With HSE06 hybrid DFT, we obtain for RhCoMnHf [No. 216] a computed band gap of 0.00 eV.
With r2SCAN meta-GGA, we obtain for Bi3Mg4Cs [No. 123] a computed band gap of 1.03 eV.
With MS0, we obtain for Rb3BAs2 [No. 15] (pressure: 1.5 GPa) a computed band gap of 2.07 eV.
With DFT (PBEsol), we obtain for CuPd2Sc [No. 123] a computed band gap of 0.00 eV.
With revPBE0, we obtain for Ca2OTe [P4/nmm] a computed band gap of 3.53 eV.
With HSEsol, we obtain for MgSc2N [P63/mmc] a computed band gap of 0.00 eV.
Calculations on MgCd4Hg3S8 [P3m1] with HISS yield a computed band gap of 1.73 eV.
Calculations on Mo3WS6Te2 [No. 156] (under biaxial strain of +2.4% in the (0001) plane, other dimensions fixed) with M05 yield a computed band gap of 1.24 eV.
Calculations on In2Ga5P3As4 [R3m] with LC-ωPBE yield a computed band gap of 5.91 eV.
With evGW0@r2SCAN, we obtain for ScZnGaO4 [Imma] a computed band gap of 4.89 eV.
With LAK, we obtain for Ag3AuSe2 [R-3m] a computed band gap of 1.74 eV. Measurements on Ag3AuSe2 (I4132) find a band gap of 0.9 eV (powder, diffuse reflectance).
Calculations on SrMgRh2Ge2 [P-3m1] (on the lattice of CaMgRh2Ge2) with r2SCAN meta-GGA yield a computed band gap of 0.00 eV.
Calculations on SnPbMg2SeTe3 [Pm] with DFT-LDA yield a computed band gap of 0.88 eV.
Calculations on VWSe3Te [No. 156] (in the unit cell of WMoSe3Te) with HSE06+D3(BJ) yield a computed band gap of 0.00 eV.
With HSE06 hybrid DFT, we obtain for Al3ScInN5 [No. 160] (in the unit cell of InGaAl3N5) a computed band gap of 2.78 eV.
Calculations on strontium tin oxide (SrSnO3) [No. 63] with GLLB-SC yield a computed band gap of 4.98 eV. When SrSnO3 (Pnma) is measured, the band gap is 3.9 eV (powder, 295 K, UV-Vis-NIR reflectance).
Calculations on RbNa2CuO2 [I4/mmm] (on the lattice of CsNa2CuO2) with HSE06 hybrid DFT yield a computed band gap of 3.21 eV.
With rSCAN, we obtain for CaF2-type nickel disilicide a computed band gap of 0.00 eV.
With DSH, we obtain for Cd2Pb4Se5Te [No. 164] a computed band gap of 0.70 eV.
With DFT-LDA, we obtain for Pt2Zr2GeSi [No. 160] a computed band gap of 1.25 eV.
Calculations on Ca2AuO2Br [R-3m] (-4.5% biaxial strain in the (0001) plane, other dimensions held) with DFT (PBEsol) yield a computed band gap of 2.79 eV.
With DFT-LDA, we obtain for ordered AgCl0.75Br0.25 [No. 121] a computed band gap of 0.90 eV.
With HSE06 hybrid DFT, we obtain for ordered In0.6Al0.4Sb [No. 44] a computed band gap of 1.01 eV.
With GW (G0W0 from HSE06), we obtain for indium orthoarsenate (InAsO4) [No. 88] a computed band gap of 4.30 eV.